DFT results

α-quartz germania ([1-100] axis strained uniaxially by +1.6%) was studied in DFT-PBEsol, where its lowest optical phonon at the zone centre (negative if imaginary) equals 111.1 cm⁻¹, its mean electronic relative permittivity equals 3.193 and its long-wavelength refractive index (mean over directions) equals 1.787. When unstrained GeO2 (P42/mnm) is measured, the electronic permittivity is 4.4 (along c). When unstrained GeO2 (quartz, P3121) is measured, the refractive index is 1.735.
MgGa in Cmcm was studied in MS0, where its density of states within about 0.2 eV of the Fermi level equals 0.345 states/eV per atom and its mean Fermi velocity equals 10.31 10⁵ m/s.